At the DFT-r2SCAN level, ZrTa2C3 (#139) shows a density of states within about 0.2 eV of the Fermi energy of 0.285 states/eV per atom, a ħω_p (directional average) of 6.838 eV, a bare in-plane plasma frequency ω_p,ab of 6.729 eV, a Drude plasma energy ħω_p along the c axis of 7.051 eV, a (ρλ)_avg over directions of 9.139 10⁻¹⁶ Ω m² and a (ρλ)_ab of 9.363 10⁻¹⁶ Ω m². According to DFT-r2SCAN, CsCl-type ZrRu (-3% (001) biaxial strain) has a density of states within about 0.2 eV of the Fermi energy of 0.296 states/eV per atom, a ħω_p (directional average) of 5.138 eV, a bare in-plane plasma frequency ω_p,ab of 5.257 eV, a Drude plasma energy ħω_p along the c axis of 4.890 eV, a (ρλ)_avg over directions of 15.40 10⁻¹⁶ Ω m² and a (ρλ)_ab of 15.02 10⁻¹⁶ Ω m². At the DFT-r2SCAN level, P-Ti3AlC (-1.5% (001) biaxial strain) shows a density of states within about 0.2 eV of the Fermi energy of 0.561 states/eV per atom, a ħω_p (directional average) of 3.217 eV, a bare in-plane plasma frequency ω_p,ab of 3.107 eV, a Drude plasma energy ħω_p along the c axis of 3.426 eV, a (ρλ)_avg over directions of 15.86 10⁻¹⁶ Ω m² and a (ρλ)_ab of 16.89 10⁻¹⁶ Ω m². Experiment gives HfN (Fm-3m) a plasma energy of 8.09 eV (film, 295 K, Drude-Lorentz fit to published optical spectra). According to DFT-PBEsol, δ-HfN has a density of states within about 0.2 eV of the Fermi energy of 0.303 states/eV per atom, a ⟨v_F⟩ of 10.95 10⁵ m/s, a ħω_p (directional average) of 9.339 eV and a (ρλ)_avg over directions of 6.446 10⁻¹⁶ Ω m². According to DFT-PBE, RhAl (P63/mmc) has a density of states within about 0.2 eV of the Fermi energy of 0.663 states/eV per atom and a ⟨v_F⟩ of 5.097 10⁵ m/s. According to MS2, PtIn2 (#225) has a density of states within about 0.2 eV of the Fermi energy of 0.372 states/eV per atom and a ⟨v_F⟩ of 11.59 10⁵ m/s. At the WC level, AgLi (#141) shows a density of states within about 0.2 eV of the Fermi energy of 0.317 states/eV per atom and a ⟨v_F⟩ of 8.877 10⁵ m/s. At the r2SCAN+SOC level, Ti2HfCN2 (#107) shows a density of states within about 0.2 eV of the Fermi energy of 0.303 states/eV per atom, a ħω_p (directional average) of 5.851 eV, a bare in-plane plasma frequency ω_p,ab of 6.628 eV, a Drude plasma energy ħω_p along the c axis of 3.854 eV, a (ρλ)_avg over directions of 9.825 10⁻¹⁶ Ω m² and a (ρλ)_ab of 7.945 10⁻¹⁶ Ω m². At the DFT (LDA) level, AlB2-type ZrB2 (at 7.5 GPa) shows a density of states within about 0.2 eV of the Fermi energy of 0.099 states/eV per atom. According to DFT-PBEsol, MnP-type IrSi (#62) has a density of states within about 0.2 eV of the Fermi energy of 0.365 states/eV per atom. According to rev-vdW-DF2, hcp Re has a density of states within about 0.2 eV of the Fermi energy of 0.803 states/eV per atom. Experiment gives TiB2 (P6/mmm) at ambient pressure a shear modulus of 249 GPa (ceramic), a Young's modulus of 510 GPa (fibre, tensile), a C11 of 660 GPa (single crystal, dynamic resonance) and a C12 of 48 GPa (single crystal, dynamic resonance). Experiment gives TiB2 (hexagonal, P6/mmm) at ambient pressure a C13 of 101 GPa. According to DFT-PBEsol, AlB2-type TiB2 (at 2.5 GPa) has a density of states within about 0.2 eV of the Fermi energy of 0.125 states/eV per atom, a Hill-averaged shear modulus G_H of 276.9 GPa, a Hill-averaged Young's modulus of 622.0 GPa, a second-order elastic constant C11 of 694.6 GPa, a second-order elastic constant C12 of 75.43 GPa and a second-order elastic constant C13 of 116.9 GPa. At the WC level, CoNiGe2 (#123) (with the lattice vectors of CoNiSi2) shows a density of states within about 0.2 eV of the Fermi energy of 0.584 states/eV per atom and a ⟨v_F⟩ of 4.319 10⁵ m/s. According to DFT-PBE, CuAl3 (#139) (with the lattice vectors of TiAl3) has a density of states within about 0.2 eV of the Fermi energy of 0.391 states/eV per atom and a ⟨v_F⟩ of 11.41 10⁵ m/s. At the DFT-PBEsol level, TiTa2C3 (#164) shows a density of states within about 0.2 eV of the Fermi energy of 0.301 states/eV per atom, a ħω_p (directional average) of 6.663 eV, a bare in-plane plasma frequency ω_p,ab of 6.609 eV, a Drude plasma energy ħω_p along the c axis of 6.770 eV, a (ρλ)_avg over directions of 8.747 10⁻¹⁶ Ω m² and a (ρλ)_ab of 8.853 10⁻¹⁶ Ω m². At the BLYP level, B2 YZn shows a density of states within about 0.2 eV of the Fermi energy of 1.186 states/eV per atom and a ⟨v_F⟩ of 2.924 10⁵ m/s.